Computed values

* orthorhombic SRO, (100)-plane biaxial strain: -2.4%: PBE N(E) within ~0.4 eV of EF 0.806 states/eV per atom
* SnInTe2 in P4/mmm, (001)-plane biaxial strain: +0.5%: r2SCAN softest optical mode frequency at q = 0 (negative if unstable) 28.90 cm⁻¹
* Co2SnPO7 in Cm: PBE+U V/N 12.5 Å³/atom
* Fe2SbPSe6, sheet, +3% biaxial strain in its plane: revPBE magnetization M 0.18 μB per atom
* Pt3SSe3Te2 in P3m1, +0.5% biaxial strain in the (0001) plane: PBE+D3(BJ) ε⊥ (normal to the (0001) plane) -0.688 %
* AuPd in R-3m, [1-100] axis strained by +2.4%, remaining dimensions unchanged: PBE average nearest-neighbour interatomic distance 2.868 angstrom, shortest bond length from Pd to its first coordination sphere 2.868 angstrom, longest Pd bond length in the first coordination shell 2.933 angstrom
* Y2Sc3InN6 in P3m1: PBEsol formation energy per atom -1.61 eV per atom
* MgLi6F8 in Fm-3m, (110)-plane biaxial strain: -1%: PBEsol strain-induced change in total energy 0.787 meV per atom, direction-averaged in-plane stress σip (positive for tension) -1.363 GPa
* AlBN2 in R3m: SCAN calculated bandgap 3.71 eV
* NbLaBa2O6 in C2/m: PBE V/N 16.5 Å³/atom [observed: volume 16.10 Å³/atom (diffraction)]
* NiPdGeSi in Pm: PBEsol softest optical mode frequency at q = 0 (negative if unstable) 112.2 cm⁻¹
* zinc-blende cuprous chloride in F-43m, +2% [001] uniaxial strain: RPBE calculated minimum direct energy gap 0.533 eV [observed: unstrained CuCl (sphalerite, F-43m): band gap 3.4 eV (4.2 K, direct)]
* delafossite CuAlO2 in R-3m: PBE calculated minimum direct energy gap 2.580 eV
* NiClI in R3m: LDA (remark: without LO-TO splitting) top zone-centre optical mode 232 cm⁻¹
* Bi3SbSe3Te3 in R3m: PBE+D3(BJ) lattice parameter along the a axis 4.236 angstrom, c lattice constant 58.35 angstrom, theoretical density 7.517 g/cm^3, average nearest-neighbour interatomic distance 2.983 angstrom
* vanadium dioxide, two-dimensional (2D) nanosheet, lattice fixed to that of WO2: PBE N(E) within ~0.2 eV of EF 0.491 states/eV per atom, spin polarisation of the electronic states near the Fermi level -63.31 %, maximum site-projected spin moment 0.605 μ_B